Calculated properties

When an isolated sheet of S4TiV (lattice fixed to that of HfVS4) is calculated with GGA-PBE, the total magnetic moment per atom is 0.2 μ_B/atom.
When K2O6SbTa [P4/mmm, tetragonal] (ε_[110] = +1%, uniaxial) is calculated with r²SCAN (remark: doubtful), the reciprocal of the direction-averaged inverse hole effective mass is 1.225 m0.
When ZrTiSi2 [Pmc21] (+2% uniaxial strain along [001]) is calculated with r²SCAN, the average volume per atom is 16 Å³ per atom.
When AlC2Ta [P3m1, trigonal] is calculated with GGA-PBE, the electronic density of states near the Fermi level (within about 0.2 eV) is 0.124 states/eV per atom.
When ordered In1.5Al0.5O3 [R3, rhombohedral] is calculated with MACE-MPA-0+D3(BJ) (machine-learned potential) (remark: without LO-TO splitting), the highest Γ-point phonon frequency is 626 1/cm.
When In3GaN4 [P3m1] (+3.6% biaxial strain in the (10-10) plane) is calculated with GFN1-xTB (tight binding), the energy relative to the unstrained structure is 17.87 meV per atom and the average of the two in-plane principal stresses (tension taken as positive) is 4.765 GPa.
We ran optB86b-vdW on As2Ga3P [P3m1, trigonal] (-1.5% equibiaxial strain in (0001)) and found that its theoretical bandgap energy is 0.6 eV.
We ran Tersoff (force field) on Ge3Si5 [Pmm2] (+1% biaxial strain in the (001) plane) and found that its lowest optical phonon frequency at Γ (imaginary shown as negative) is 117.6 1/cm.
We ran GW (G0W0@PBE) on InGa4AlN6 [P3m1] (-3% uniaxial strain along [0001]) and found that its theoretical min. direct gap is 2.332 eV.
When CsCl-type ruthenium monosilicide is calculated with GGA-PBEsol, the average volume per atom is 12 Å³ per atom.
We ran GGA-PBEsol on Co2Cu [P-3m1, trigonal] (-1% equibiaxial strain in (0001)) and found that its cell length a is 2.441 angstrom, its lattice constant c is 6.136 angstrom, its mass per unit volume is 9.515 g/cm³, its mean nearest-neighbour (NN) spacing is 2.403 angstrom, its shortest Cu–X distance (X in the first shell) is 2.441 angstrom and its distance from Cu to its farthest first-shell neighbor is 2.534 angstrom.
We ran MACE-MPA-0 (machine-learned potential) on GeO8Si2Zr [Cmm2, orthorhombic] (remark: without LO-TO splitting) and found that its highest Γ-point phonon frequency is 870 1/cm.
We ran DFT-LDA on ordered PtS0.5Se1.5 [P3m1, trigonal] and found that its formation enthalpy is -0.4 eV atom⁻¹.
We ran GGA-PBEsol on CuSi2Zn [Pmn21, orthorhombic] (lattice fixed to that of CoCuSi2) and found that its electronic density of states near the Fermi level (within about 0.2 eV) is 0.333 states/eV per atom.
When PtCu5 [C2/m] (+0.5% uniaxial strain along [001]) is calculated with r²SCAN, the theoretical bandgap energy is 0.0 eV.
We ran GGA-PBE on AlGaSe3 [Pmn21, orthorhombic] and found that its reciprocal of the direction-averaged inverse hole effective mass is 1.012 m0.
When CuInSb2Zn [Pmmm, orthorhombic] (at p = 6 GPa) is calculated with GGA-PBE, the distance from In to its farthest first-shell neighbor is 3.045 angstrom and the volumetric change is -8.621 %.
When CoRuSi4 [R-3m, rhombohedral] is calculated with PET-OMat-S (machine-learned potential) (remark: without LO-TO splitting), the highest Γ-point phonon frequency is 335 1/cm.
We ran GW (G0W0@PBE) on t-hafnia (under biaxial strain of +1.6% in the (001) plane, other dimensions fixed) and found that its theoretical bandgap energy is 6.1 eV. When unstrained HfO2 (phase not stated) is measured, the band gap is 5.8 eV (approximate).
When ordered CdSe0.2Te0.8 [I4/mmm, tetragonal] (at p = 2 GPa) is calculated with GGA-PBEsol, the average volume per atom is 25 Å³ per atom.
We ran GLLB-SC on boron subarsenide (B6As) (remark: doubtful) and found that its CBM effective mass is 0.25 m0.
When ordered Ta0.5Nb0.5N [Pmm2, orthorhombic] (ordered Pmm2 structure with 50% unlike-atom pairs) is calculated with DFT-LDA, the electronic density of states near the Fermi level (within about 0.4 eV) is 0.092 states/eV per atom and the total energy with respect to the Pmm2 configuration with 17% unlike-atom pairs is -3.013 meV per atom.
When magnesium metagermanate ilmenite (at p = 6 GPa) is calculated with PET-OMat-S (machine-learned potential), the average volume per atom is 10 Å³ per atom. In experiments on MgGeO3 (R-3) at ambient pressure, the volume is 9.67 Å³/atom (diffraction).
We ran GGA-PBEsol on LaLuMgO4 [I4mm, tetragonal] (at p = 3 GPa) and found that its CBM effective mass is 0.53 m0.